Calculations on ZrCuGe2 [P4/nmm] with PET-OMat-S (machine-learned potential) yield a V/N of 16.7 Å³/atom.
Calculations on Ti2InN [P63/mmc] with SevenNet-0 (machine-learned potential) yield a V/N of 14.6 Å³/atom.
Calculations on CsRbNaAs [P6₃mc] (at 2 GPa) with HSE06 yield a V/N of 34.4 Å³/atom.
Calculations on Rb₂CuAuC₄ [P4/mmm] with BEEF-vdW yield a V/N of 27.1 Å³/atom.
Calculations on SrAg₂GeO₄ [I222] with PBEsol yield a V/N of 14.4 Å³/atom.
With MS-B86bl, we obtain for Li₂MoF₆ [P312] a V/N of 12.2 Å³/atom. When Li2MoF6 (P42/mnm) is measured, the volume is 11.21 Å³/atom (diffraction).
Calculations on BaCdAsF [P4/nmm] (+1.5% uniaxial strain along [001]) with PET-MAD-S 1.6 (machine-learned potential) yield a V/N of 23.6 Å³/atom.
With PBEsol, we obtain for Co₄RhVS₈ [R3m] a V/N of 14.6 Å³/atom.